Calculated properties

[PET-MAD-S 1.6 (machine-learned potential)] rhombohedral Bi3Se4 (R-3m), isolated sheet, layer number N = 1 (remark: doubtful: it includes the strain energy of another functional's geometry): heat of formation = -0.3 eV per atom
[DFT-r2SCAN] monoclinic Al2Si2O7 (C2/c): heat of formation = -3.2 eV per atom; vs experiment: Al2Si2O7 (metakaolinite): formation enthalpy -792.7 kcal/mol (298 K)
[DFT-PBE] monoclinic InScN2 (C2): heat of formation = -0.8 eV per atom
[DFT-PBEsol] K2PO3F (Pnma): heat of formation = -2.5 eV per atom
[DFT-PBEsol] monoclinic PdSeS (P21/c): heat of formation = -0.3 eV per atom
[DFT-r2SCAN] cubic ZrOTe (P213): heat of formation = -2.2 eV per atom
[DFT-r2SCAN] hexagonal PbCdNi2 (P-6m2) (remark: doubtful: it includes the strain energy of another functional's geometry): heat of formation = 0.0 eV per atom
[WC] tetragonal HfO2 (P42/nmc) (remark: doubtful: it includes the strain energy of another functional's geometry): heat of formation = -3.6 eV per atom; vs experiment: HfO2 (P21/c): formation enthalpy -1145 kJ/mol (298 K, Barin thermochemical tables)
[DFT-r2SCAN] orthorhombic Ga6InAlSb6As2 (Imm2): heat of formation = -0.2 eV per atom
[PBE+D3(BJ)] rhombohedral Ge3Sn3N8 (R-3m) (remark: doubtful: it includes the strain energy of another functional's geometry): heat of formation = 0.0 eV per atom
[PET-OMAD-S (machine-learned potential)] Sn4PbS3Te2 (R3m): heat of formation = -0.4 eV per atom
[PBE+D3] CdInAlO4 (R3m) (remark: doubtful: it includes the strain energy of another functional's geometry): heat of formation = -1.9 eV per atom
[DFT-PBE] Sn2Ta2Se7S, isolated sheet (remark: doubtful: it includes the strain energy of another functional's geometry): heat of formation = -0.6 eV per atom
[DFT-r2SCAN] tetragonal SiS2 (I-42d): heat of formation = -0.8 eV per atom; vs experiment: SiS2 (Ibam): formation enthalpy -250.6 kJ/mol (298 K)
[DFT-r2SCAN] trigonal MnCdTe2 (P312) (remark: not the ground state; doubtful: it includes the strain energy of another functional's geometry): heat of formation = -0.4 eV per atom
[PW91] C40 TaSi2 (P6422) (remark: doubtful: it includes the strain energy of another functional's geometry): heat of formation = -0.4 eV per atom; vs experiment: formation enthalpy -27.9 kcal/mol (298 K)